According to GGA-PBE, HgPtO2 in R-3m has a volume of 15.5 Å³ per atom.

At the WC level, Hf2VCN2 in Imm2 (-3% biaxial strain in the (010) plane) (remark: not the ground state; doubtful) shows a calculated band gap of 0.00 eV.

According to PW91, ordered Zr0.5Ti0.5Si in Pmc21 has a density of states within about 0.4 eV of the Fermi level of 0.376 states/eV per atom.

At the GGA-PBE level, HfTi2NiSi4 in Pm (-3% biaxial strain in the (010) plane, other dimensions held) shows a density of states within about 0.2 eV of the Fermi level of 0.481 states/eV per atom.

According to PBE+U, SrPbMn4O6 in Cmmm has a largest spin moment on one atom of 4.176 μB.

At the HSE06@PBE level, AlGa2Sb3 in P3m1 shows a calculated smallest direct gap of 0.832 eV.

At the RPBE level, 4H-SiC (+2.4% biaxial strain in the (0001) plane) shows a volume of 11.2 Å³ per atom. As measured, unstrained SiC (R3m) has a volume of 10.35 Å³/atom (diffraction).

According to GGA-PBE, rock salt LaAs (-0.5% biaxial strain in the (110) plane) has a volume of 29.5 Å³ per atom. As measured, unstrained LaAs (Fm-3m) has a volume of 29.09 Å³/atom (diffraction).

According to GGA-PBEsol, corundum-type In2O3 in R-3c (+2.25% uniaxial strain along [11-20], other dimensions held) has a mean distance to the nearest neighbour of 2.146 Å, a shortest distance from O to its first shell of neighbours of 2.145 Å and a longest distance from O to its first shell of neighbours of 2.288 Å.

According to GGA-PBEsol, RbYTiO4 in I4mm (remark: doubtful) has a hole mass (harmonic mean over directions) of 3.621 m_e.

According to DFT-LDA, MnCoAs4 in P2/m (-2% biaxial strain in the (001) plane) has a density of states within about 0.2 eV of the Fermi level of 0.443 states/eV per atom, a spin polarisation near the Fermi level of -49.10 % and a largest spin moment on one atom of 0.541 μB.

According to PBE+U, Ti2Mn3O8 in Cmce has a net moment of 0.23 μB per atom.

According to PBE+U, Ni2BiAsO6 in Cmcm has an energy of formation of -1.52 eV per atom.

According to GGA-PBE, CaAu2ZrSe4 in I-4m2 has an energy of formation of -0.79 eV per atom.

According to PBE+D3(BJ), PbSiP2 in P3m1 (at 4 GPa) has a calculated band gap of 0.00 eV.

According to GGA-PBE, Mo has a density of states within about 0.2 eV of the Fermi level of 0.636 states/eV per atom, a mean Fermi velocity of 7.658 10⁵ m/s, a shear modulus (Hill average) of 117.5 GPa, a Young's modulus (Hill average) of 305.9 GPa, an elastic constant C11 of 453.9 GPa and an elastic constant C12 of 158.4 GPa. When it is measured, the shear modulus is 126 GPa (polycrystal, 293 K), the Young's modulus is 343 GPa (bcc), the C11 is 465 GPa (body-centered cubic, quoted earlier experiment) and the C12 is 176 GPa (bcc).